When a (0001) slab of beta-Si3N4 (7.3 Å film) is calculated with PBE0@PBE, the IP is 7.06 eV.

When a (11-20) slab of SnGeSTe [R3m, No. 160] (4.1 Å film) is calculated with GGA-PBEsol, the CBM depth below vacuum is 3.84 eV.

When YPtSn [F-43m] is calculated with r²SCAN, the average volume per atom is 24.2 Å^3/atom.

When a neutral N monovacancy (V_N) (next to 1 Nb and 5 Ti) in Ti4NbN5 [C2/m, No. 12] (30-atom cell, from the pure elements) is calculated with GGA-PBEsol, the defect formation enthalpy ΔHf is 2.67 eV.

When a free-standing 2D crystal of BiSbTe3 [R3m, No. 160] (3 layers) is calculated with r²SCAN+rVV10, the cleavage energy Ecl is 0.31 J m⁻².

We ran PBE+D3(BJ) on BiSbS2I2 [Pmc21] and found that its a is 4.106 Å, its b lattice parameter is 10.13 Å, its c is 8.438 Å, its density is 6.138 g/cm³, its nearest-neighbor distance averaged over all atoms is 2.768 Å and its mean layer spacing is 10.13 Å.

We ran r²SCAN on an Al dopant on a Zn site (Al_Zn) in ordered Hg0.5Zn0.5Te [R3m, No. 160] (1 in 7) and found that its substitution energy E_sub is 0.95 eV.

We ran GGA-PBE on a (110) slab of HfCo2Si [P4/mmm, No. 123] (7.9 Å film) and found that its work function is 3.92 eV.

When LiMnO2 [Fddd] is calculated with GGA-PBEsol, the maximum site-projected spin moment is 3.427 Bohr magnetons. In experiments on LiMnO2 (Pmmn), the ordered moment is 3.69 μB (for Mn, 11 K, neutron powder diffraction).

When a Zn dopant on a Mg site (Zn_Mg) in LaMg2Al3 [P6/mmm, No. 191] (1 in 12) is calculated with GGA-PBE, the near-Fermi-level density of states (DOS, window half-width ≈ 0.4 eV) is 0.447 states/eV per atom.

When a (001) slab of RuPd2NiGe2 [P-4m2, No. 115] (19.5 Å film) is calculated with GGA-PBE, the near-Fermi-level density of states (DOS, window half-width ≈ 0.2 eV) is 0.914 states/eV per atom.

When Ge4SSeTe2 [Cm, No. 8] is calculated with GGA-PBE (remark: doubtful: the gap is so narrow that the bands may be inverted), the hole effective mass (harmonic mean over directions) is 0.173 m₀.

We ran HSE06 on a (110)-oriented slab of AgCl (about 10 Å thick, with Cu for the outermost Ag) and found that its calculated E_gap is 2.16 eV.

When a free-standing 2D crystal of InSbSeTe2 [R3m, No. 160] (2 layers) is calculated with r²SCAN+D3(BJ), the cleavage energy Ecl is 0.36 J m⁻².

We ran GGA-PBEsol on Pd substituting for Pt in CoPt2Cu [Pmmm] (25% Pd) and found that its near-Fermi-level density of states (DOS, window half-width ≈ 0.4 eV) is 0.961 states/eV per atom, its spin polarisation in the vicinity of the Fermi level is -50.82 %, its net μ_spin per cell is 5.209 Bohr magnetons and its maximum site-projected spin moment is 1.992 Bohr magnetons.

When a (0001) slab of Y2O3 [R-3c, No. 167] (15.2 Å film) is calculated with GGA-PBE, the IP is 3.46 eV.

We ran vdW-DF2 on a C dopant on a N site (C_N) (next to 6 Ti) in Ti3Cr2N5 [R-3m, No. 166] (20% C) (remark: not the ground state) and found that its near-Fermi-level density of states (DOS, window half-width ≈ 0.4 eV) is 0.380 states/eV per atom, its spin polarisation in the vicinity of the Fermi level is 11.15 %, its net μ_spin per cell is 5.072 Bohr magnetons and its maximum site-projected spin moment is 2.531 Bohr magnetons.

We ran r²SCAN on a neutral O vacancy (next to 2 Al) in ScAlO3 [R32] (40-atom cell) and found that its maximum change in position of a host atom is 0.035 Å.

When a free-standing 2D crystal of SnPt2S2Te2Se2 is calculated with MACE-MPA-0+D3(BJ) (machine-learned potential), the ΔE_mix vs. isostructural 2D SnPt2S2Se4 and 2D SnPt2S2Te4 is -3.679 meV per atom.

When a neutral O monovacancy (V_O) in rutile TiO2 (24-atom cell) is calculated with GGA-PBEsol, the mean outward NN displacement Δr around the defect is 0.333 Å and the maximum change in position of a host atom is 0.395 Å.

When ZrSnS2Se2 [P2/m, No. 10] (under +3% of biaxial strain in the (100) plane (on the ordered crystal's own axes)) is calculated with PBE+D3(BJ), the a is 5.754 Å, the b lattice parameter is 3.808 Å and the c is 6.676 Å.

We ran HSE06 on a free-standing 2D crystal of CuScAsCl [R3m, No. 160] (2 layers) and found that its magnetic moment is 0.16 Bohr magnetons per atom.

When a (100) slab of HfPtGe2 [Pmn21, No. 31] (7.7 Å film) is calculated with r²SCAN+rVV10 (remark: doubtful: it includes the strain energy of another functional's geometry), the surface energy γ is 1.73 J m⁻².

When Hf2Ti2NbN5 [R3m, No. 160] is calculated with r²SCAN+SOC (remark: doubtful: it includes the strain energy of another functional's geometry), the formation energy per atom is -1.75 eV per atom.